Calculated properties

With r2SCAN meta-GGA, we obtain for NaAgZnSnS$_{4}$ (I$\bar{4}$, #82) (remark: without LO-TO splitting) a highest Γ-point phonon frequency of 342 cm^-1. Calculations on CsAgTe (P$\bar{6}$m2, #187) with vdW-DF3-opt2 yield an elastic stiffness constant C$_{13}$ of 10.63 GPa, an elastic stiffness constant C$_{33}$ of 31.69 GPa, an elastic stiffness constant C$_{44}$ of 11.89 GPa, a polycrystalline Poisson's ratio ν (Hill average) of 0.265, an aggregate compressional wave velocity V$_{P}$ of 2.860 km/s and an isotropic aggregate V$_{S}$ of 1.616 km/s. Calculations on GdCuMnGe$_{2}$ (I$\bar{4}$m2, #119) (-2.4% (100) biaxial strain) with SevenNet-l3i5 (machine-learned potential) yield an E$_{strain}$ of 7.486 meV atom⁻¹ and a mean in-plane normal stress in the tension-positive convention of -3.015 GPa. Calculations on Al$_{3}$GaO$_{4}$ (P1, #1) with DFT (PBEsol) yield a static dielectric constant of 7. With HSE06 hybrid DFT, we obtain for CsRbS (R-3m) a heat of formation of -1.1 eV atom⁻¹. Calculations on Zr2N2Se (P63/mmc) (at 12 GPa) with HSE06 hybrid DFT yield a relative volume change of -6.196 %. With r2SCAN meta-GGA, we obtain for InGaP$_{2}$ (Pmc2$_{1}$, #26) (remark: without LO-TO splitting) a highest Γ-point phonon frequency of 369 cm^-1. Experimentally, InGaP2 (alloy, F-43m) has a highest zone-centre phonon of 372 cm⁻¹ (infrared transmission). Calculations on W$_{2}$Nb$_{2}$CN (P3m1, #156) with BEEF-vdW yield a calculated band gap of 0.0 eV.